| crystal | symmetry | system | functional | remark | result | measured |
|---|---|---|---|---|---|---|
| orthorhombic Zr2ZnSi | Amm2, #38 | neutral Zr vacancy defect (next to 4 Si and 3 Zn), 28-atom cell | r²SCAN | - | average outward breathing displacement of the defect's nearest neighbours -0.018 Å; maximum atomic displacement in the host lattice 0.052 Å | - |
| PdF2-type CoF2 | - | - | PBEsol | not the ground state | average DOS within approximately ±0.4 eV of the Fermi level 1.155 states/eV per atom; spin polarization around the Fermi energy -99.67 %; largest local magnetic moment (spin contribution) 2.628 Bohr magnetons | CoF2 (rutile, P42/mnm): ordered moment 2.57 μB (powder, for Co, neutron diffraction) |
| Sr2Ir2Sn | C2/c | - | HSE06 | - | calculated energy gap 0.00 eV | - |
| monoclinic Rh2P2SeS | P21, #4 | - | r²SCAN | doubtful | average electron effective mass 1.23 m_e | - |
| K2N2O5 | P1 | neutral K vacancy (6-fold site), 54-atom cell | r²SCAN | - | net magnetic moment of the simulation cell (spin only) 1 Bohr magnetons; largest local magnetic moment (spin contribution) 0.100 Bohr magnetons | - |
| monoclinic LaYFe2CGe2 | Cm, #8 | neutral Ge vacancy defect (site 1 of 2), 28-atom cell | r²SCAN | doubtful | average outward breathing displacement of the defect's nearest neighbours -0.135 Å; maximum atomic displacement in the host lattice 0.243 Å | - |
| FePt2 | - | (10-10) film, about 15 Å thick, with Os for the outermost Fe | PBEsol | - | average nearest-neighbor distance 2.517 Å; distance between the outermost atomic planes 13.63 Å; separation between a replacement atom and the closest atom in the rest of the thin film 2.437 Å | - |
| hexagonal CoCuSn2 | P-6m2, #187 | (11-20) surface plane, 10.0 Å film | PBEsol | - | average DOS within approximately ±0.2 eV of the Fermi level 0.777 states/eV per atom; spin polarization around the Fermi energy -10.01 %; largest local magnetic moment (spin contribution) 0.982 Bohr magnetons | - |
| tetragonal Sc2Rh5CuB2 | P4/mbm, #127 | neutral Sc-on-Rh antisite defect (4-fold site), 40-atom cell | HISS | - | average DOS within approximately ±0.4 eV of the Fermi level 0.303 states/eV per atom | - |
| rhombohedral Hf6InN | R-3, #148 | As atom occupying a N lattice site, 1 in 4 | SOGGA11 | - | average DOS within approximately ±0.4 eV of the Fermi level 0.872 states/eV per atom | - |
| Fe2NiB2 | P4/mbm | Al substituting for Fe, 1 in 16 | HSE06 | doubtful: it includes the strain energy of another functional's geometry | ΔE_sub -0.08 eV | - |
| Pb3SnSe4 | - | (110) film, about 12 Å thick ({100} on the underlying cubic axes), with Zn for the outermost Sn | PBEsol | - | calculated Eg (direct) 0.562 eV | - |
| orthorhombic SiO2 | Ibam, #72 | Ir atom occupying a Si lattice site (site 1 of 2), 16.7% Ir | PBEsol | doubtful | calculated widest band gap in the vicinity of the Fermi level 1.435 eV | undoped SiO2 (phase not stated): band gap 9.0 eV (indirect) |
| Heusler NbRu2Al | - | Ag atom occupying an Al lattice site, 25% Ag | HSE06 | - | average DOS within approximately ±0.4 eV of the Fermi level 0.416 states/eV per atom | - |
| hexagonal Mg6MnGa2 | P-62m, #189 | (10-10) surface plane, 20.8 Å film | LDA | not the ground state | magnetic moment per atom 0.35 μB per atom | - |
| tetragonal WCr4 | I4/m, #87 | (110) surface plane, 13.7 Å film | r²SCAN | - | average nearest-neighbor distance 2.407 Å; distance between the top and bottom atomic planes of the slab 12.59 Å | - |
| orthorhombic HfTi3Ni2Si4 | Amm2, #38 | - | PBEsol | - | ΔEf -0.82 eV atom⁻¹ | - |
| monoclinic As2Se3 | C2/m, #12 | W atom occupying an As lattice site (3-fold site), 1 in 12 | rVV10 | doubtful | net magnetic moment of the simulation cell (spin only) 0.130 Bohr magnetons; largest local magnetic moment (spin contribution) 0.028 Bohr magnetons | - |
| tetragonal RhPd3 | I4/mmm, #139 | - | HSE06 | - | average DOS within approximately ±0.4 eV of the Fermi level 0.577 states/eV per atom; spin polarization around the Fermi energy -70.54 %; largest local magnetic moment (spin contribution) 1.586 Bohr magnetons | - |
| trigonal K2PdNiH6 | P-3m1, #164 | neutral K interstitial, 30-atom cell | r2SCAN+rVV10 | - | average DOS within approximately ±0.4 eV of the Fermi level 0.119 states/eV per atom | - |
| Al2S3 | R-3 | Ge substituting for Al (site 2 of 3), 1 in 16 | MVS | - | net magnetic moment of the simulation cell (spin only) 0.992 Bohr magnetons; largest local magnetic moment (spin contribution) 0.293 Bohr magnetons | - |
| monoclinic Li3Ba2NbN4 | C2/c, #15 | (001) surface plane, 4.8 Å film | PET-MAD-S 1.6 (machine-learned potential) | - | surface energy per unit area 0.83 J/m2 | - |
| cubic Pd3In | Pm-3m, #221 | Fe atom occupying a Pd lattice site, 1 in 24 | r²SCAN | - | avg. dopant–NN distance (12 neighbors) 2.794 Å; ΔV/V (per-atom volumes) -0.151 % | - |
| tetragonal VNi2Ga | P4/mmm, #123 | (110) surface plane, 3.7 Å film | r²SCAN | - | calculated energy gap 0.00 eV | - |